{"formula": "Ca₂HfSnO₆", "sg": "Amm2, orthorhombic", "xc": "DFT (PBE)", "mean atomic volume [Å^3/atom]": 14}
{"formula": "CaHgOS", "sg": "P6₃mc, hexagonal", "case": "+1.6% isotropic strain within the (0001) plane", "xc": "SevenNet-0 (machine-learned potential)", "mean atomic volume [Å^3/atom]": 21}
{"formula": "silver indium telluride", "sg": "P4̄m2, tetragonal", "case": "P = 1 GPa", "xc": "PET-OMat-S (machine-learned potential)", "mean atomic volume [Å^3/atom]": 34, "lab value": "AgInTe2 (I-42d) at ambient pressure: volume 33.02 Å³/atom (diffraction)"}
{"formula": "Co3Ni4Cu", "sg": "P3m1", "xc": "EAM (force field)", "mean atomic volume [Å^3/atom]": 11}
{"formula": "Au₃AgCuIn", "sg": "P6̄m2, hexagonal", "case": "P = 2.5 GPa", "xc": "DFT (PBEsol)", "mean atomic volume [Å^3/atom]": 17}
{"formula": "MoAu7", "sg": "Im-3m", "xc": "DFT (r2SCAN)", "mean atomic volume [Å^3/atom]": 18}
{"formula": "TiAl2", "sg": "Cmmm", "case": "-1.5% biaxial strain in the (001) plane", "xc": "DFT (PBEsol)", "mean atomic volume [Å^3/atom]": 15, "lab value": "unstrained TiAl2 (Cmmm): volume 16.09 Å³/atom (diffraction)"}
{"formula": "MoCoSi₄", "sg": "R3̄m, rhombohedral", "case": "P = 10 GPa", "xc": "DFT (PBEsol)", "mean atomic volume [Å^3/atom]": 13}